Computed values

Q: What does B3LYP give for hexagonal delafossite ScCuO2 (biaxially strained by +2.4% in the (10-10) plane)?
A: The calculated minimum direct band gap is 4.108 eV.
When unstrained ScCuO2 (3-layer polytype, R-3m) is measured, the optical gap is 3.88 eV (powder, UV-vis absorption spectra).

Q: What does PBE0 give for BAl2NP2 in P3m1 (remark: doubtful: the step to a band edge, which was taken from another method's bands, may not hold here)?
A: The calculated minimum direct band gap is 1.557 eV.

Task: estimate the DFT-PBE result for TiGeO4 in Pmmm, no. 47.
Answer: calculated minimum direct band gap 1.298 eV

Q: What does r2SCAN0 give for GaCdInO4 in R3m, no. 160 (lattice fixed to that of ScCdInO4)?
A: The calculated minimum direct band gap is 2.963 eV.

Task: estimate the DFT (LDA) result for lanthanum dititanate pyrochlore (uniaxial [110] strain of +1.5%, laterally clamped).
Answer: calculated minimum direct band gap 2.692 eV
When unstrained La2Ti2O7 (P21) is measured, the optical gap is 4.0 eV.

Task: estimate the HSE06@PBE result for lead tellurite in P21/m, no. 11 (uniaxial [010] strain of +2%, laterally clamped).
Answer: calculated minimum direct band gap 3.498 eV

Q: What does DFT-PBEsol give for Sr2ZrHfO6 in Pmm2, no. 25?
A: The calculated minimum direct band gap is 3.766 eV.

Q: What does rSCAN give for Ga3Al3P5As in P3m1, no. 156 (biaxially strained by +0.5% in the (0001) plane)?
A: The calculated minimum direct band gap is 1.746 eV.